Computed values

1. In3AlAs4 [R3m], +2.4% uniaxial strain along [11-20]: r2SCAN volume per atom 27.3 Å3/atom
2. MgHg2Zn3Te6 [P3m1, trigonal], -2.4% uniaxial strain along [0001]: PET-OMAD-S+D3(BJ) (machine-learned potential) volume per atom 29.6 Å3/atom
3. ZrTiB4 [Immm, orthorhombic]: MS-B86bl volume per atom 9.5 Å3/atom
4. TaAsO5 [P4/nmm]: optB88-vdW volume per atom 12.8 Å3/atom
5. rutile SnO2 [P42/mnm], +2.4% biaxial strain in the (110) plane: PBEsol volume per atom 12.7 Å3/atom [lab value: unstrained SnO2 (P42/mnm): volume 11.92 Å³/atom (diffraction)]
6. Ca3SiO [Imma], -2.4% uniaxial strain along [010]: HSE06 volume per atom 20.5 Å3/atom [lab value: unstrained Ca3SiO (Pnma): volume 20.98 Å³/atom (diffraction)]
7. Sc2SeS [R3m, rhombohedral]: HSE06 volume per atom 18.8 Å3/atom
8. In2PtAg [P4/mmm, tetragonal]: WC (remark: doubtful: it relaxed to a cell whose proportions differ from the given one's by over 8%) volume per atom 18.7 Å3/atom
9. Al4GeO8 [C2/m, monoclinic], -2% uniaxial strain along [100]: rigid-ion Morse (force field) volume per atom 9.5 Å3/atom
10. Cs2SN2 [R-3m]: MS-PBEl volume per atom 31.9 Å3/atom
11. Ru2Al3 [I4/mmm, tetragonal], -2% uniaxial strain along [100]: r2SCAN+rVV10+SOC volume per atom 13.3 Å3/atom
12. Ta2V4N3 [C2/m]: LDA volume per atom 11.0 Å3/atom